Simulation summary

As measured, Mg4Nb2O9 (P-3c1) has a static permittivity of 12.4 (powder, microwave dielectric measurement). r²SCANh gives corundum-type Mg$_4$Nb$_2$O$_9$ a static ε$_r$ of 12.9.